Simulation summary

We ran DFT (PBEsol) on NbP (I41md) (+0.8% biaxial strain in the (001) plane) and found that its cell parameter a is 3.345 Å, its c is 11.21 Å, its theoretical density is 6.559 g/cc, its average nearest-neighbor distance is 2.523 Å, its minimum first-shell coordination distance d_min of P is 2.523 Å and its maximum first-shell bond length around phosphorus is 2.536 Å. In experiments on unstrained NbP (NbP type, room-temperature phase, I41md), a = 3.325, c = 11.38 Å. In experiments on unstrained NbP (β, I41md), the density is 6.48 g/cm³. We ran DFT (PBE) on Sc2H3P3O9 (P63/m) (+1.5% biaxial strain in the (0001) plane) and found that its cell parameter a is 8.672 Å, its c is 7.778 Å, its theoretical density is 2.163 g/cc, its average nearest-neighbor distance is 1.551 Å, its minimum first-shell coordination distance d_min of Sc is 2.027 Å and its maximum first-shell bond length around scandium is 2.225 Å. Experiment gives unstrained Sc2H3P3O9 (P63/m) a = 8.306, c = 7.697 Å (293 K, diffraction). When ordered Si2.5Ge0.5C2 (R3m) (under an applied pressure of 5 GPa) is calculated with DFT (PBEsol), the cell parameter a is 3.014 Å, the c is 45.57 Å, the theoretical density is 3.629 g/cc and the average nearest-neighbor distance is 1.917 Å. We ran PBE+U on Cs3Fe2F7 (I4/mmm) and found that its cell parameter a is 4.408 Å and its c is 23.10 Å.